Task: estimate the r²SCAN+U result for LaVO4 (P21/c).
Answer: bulk modulus 105 GPa
As measured, it has a bulk modulus of 106 GPa (equation of state).

Q: What does r2SCAN give for ReTc2Si (P4/mmm)?
A: The bulk modulus is 318 GPa.

Task: estimate the r2SCAN result for Ni2AlB2 (Cmmm).
Answer: bulk modulus 210 GPa

Task: estimate the r2SCAN result for TlCuCd2Sb2Se2S4 (I-42m).
Answer: bulk modulus 27 GPa

Q: What does r²SCAN+rVV10 give for Na2AgBi (Cmcm)?
A: The bulk modulus is 26 GPa.

Task: estimate the r2SCAN result for HgZn2Se3 (Cmc21).
Answer: bulk modulus 60 GPa

Task: estimate the r2SCAN result for Li3Mn4Co5Sb4 (P-43m).
Answer: bulk modulus 105 GPa

Q: What does r2SCAN give for Zr2Ru3Sb2 (R3m)?
A: The bulk modulus is 180 GPa.